Computed values

We ran PBE+U on double perovskite Ca2FeOsO6 (space group P2_1/c, #14) and found that its magnetic moment is 0.20 μB/atom.
When HfPt3Si4 (space group Pm, #6) (under uniaxial strain of +2.4% in the [100] direction) is calculated with r2SCAN, the calculated band gap is 0.00 eV.
We ran HSEsol on Pb8Se7Te (space group C2/m) (+2% biaxial strain in the (100) plane, other dimensions held) and found that its calculated smallest direct gap is 0.752 eV.
When Cr2OTeCl2 (space group Pmm2, #25) is calculated with rev-vdW-DF2, the density is 3.945 g/cm³, the mean distance to the nearest neighbour is 2.241 Å, the lattice constant a is 3.158 Å, the lattice constant b is 5.619 Å, the lattice constant c is 7.555 Å and the mean distance from the Cl site to its 2 nearest neighbours is 2.343 Å.
We ran PBE on CaBiI (space group Fmmm, #69) and found that its density of states within about 0.2 eV of the Fermi level is 0.297 states/eV per atom.
We ran PET-MAD-S 1.6 (machine-learned potential) on ordered Sn0.25Si0.75O2 (space group Pmm2, #25) (under uniaxial strain of +1% in the [001] direction) and found that its volume is 8.9 Å³/atom.
When Ca3Mg3N4 (space group P2/m, #10) is calculated with r2SCAN, the electron effective mass is 0.18 m_e.
When Ta3W2C5 (space group Immm, #71) ((001) biaxial strain, ε = +1%) is calculated with MACE-MPA-0 (machine-learned potential), the volume is 11.0 Å³/atom.
When ordered In0.25Ga0.75As (space group Cm, #8) is calculated with PBEsol, the volume is 24.0 Å³/atom.
We ran PBE on ordered Ta0.5Nb0.5P (space group Imm2, #44) and found that its lattice constant a is 3.333 Å, its lattice constant b is 3.347 Å, its lattice constant c is 11.42 Å, its density is 8.752 g/cm³, its mean distance to the nearest neighbour is 2.536 Å and its shortest distance from Ta to its first shell of neighbours is 2.536 Å.
We ran r2SCAN on KYPdO3 (space group Imm2, #44) (remark: doubtful: it includes the strain energy of another functional's geometry) and found that its formation energy is -2.08 eV/atom.
Experiment gives RuO2 (P42/mnm) a bulk modulus of 270 GPa (rutile, K' assumed 4). We ran PET-OMat-S (machine-learned potential) on rutile RuO2 and found that its bulk modulus is 258 GPa.
When Ga3AlN4 (space group P3m1) (at 5 GPa) is calculated with GFN1-xTB (tight binding), the volume is 12.2 Å³/atom.
When ordered Y3Sc0.5In0.5N4 (space group C2/m, #12) is calculated with LDA, the formation energy is -1.90 eV/atom.
We ran PBEsol on full-Heusler Co2MnGa (at 4 GPa) and found that its volume is 11.0 Å³/atom.
In the lab, CdS (F-43m) shows a highest zone-centre phonon of 246 cm⁻¹ (film, 4.1 nm, 100 K, in situ resonant Raman). When zinc-blende CdS (space group F-43m) is calculated with PBE (remark: without LO-TO splitting), the highest zone-center phonon is 218 cm-1.